compound, symmetry, system, experiment, functional, remark, static εr
Ba₂SeH₂, "P3̄m1, no. 164", under 8 GPa, -, DFT-PBEsol, -, 9.5
MgBeGe₂P₄, "I4̄, no. 82", (001) plane strained biaxially by -3.6%, -, DFT-PBEsol, doubtful, 12.7
CsRbTe, "P4/nmm, no. 129", (001) plane strained biaxially by +1.5%, -, DFT-PBEsol, -, 6.3
YK₂BiSeS₃, "Pm, no. 6", -, -, DFT-PBEsol, -, 19.6
Cs3H2F, Immm, -0.75% biaxial strain in the (001) plane, -, DFT-r2SCAN, -, 8.8
Li2CdSiSeTe3, Cm, -, -, DFT-PBEsol, doubtful, 9.8
zircon-type hafnium silicate, -, (001) plane strained biaxially by +3%, "unstrained HfSiO4 (I41/amd): static permittivity = 9.71 (powder, LCR meter at 1 MHz)", DFT-r2SCAN, -, 12.4
ZrGe₂O₆, "P3̄1m, no. 162", strained +4.5% in shear between [112̄0] and [0001], -, DFT-r2SCAN, -, 22.3
Ag₂SiS₃, "Cc, no. 9", uniaxially strained by -2% along [010], -, DFT-r2SCAN, -, 9.1
ordered Ga₀.₇₅Al₀.₂₅P₀.₅As₀.₅, "Fmm2, no. 42", strained +5.4% in shear between [010] and [001], -, DFT-r2SCAN, -, 11.8
NaAlPH, P63mc, -, -, DFT-PBEsol, -, 10.2
CsCaP, P4/nmm, -1% biaxial strain in the (001) plane, -, DFT-PBEsol, -, 12.5
Ca2MgSe3, P-3m1, on the lattice of Ca2MgS3, -, DFT-r2SCAN, -, 10.1
SrCaO4, C2/m, -, -, DFT-PBEsol, -, 12.2
Ba₄N₂HBr, "R3̄m, no. 166", (0001) plane strained biaxially by +1.5%, -, DFT-r2SCAN, -, 64.3
AgPbTeF, "P4/nmm, no. 129", under 6 GPa, -, DFT-r2SCAN, -, 39.7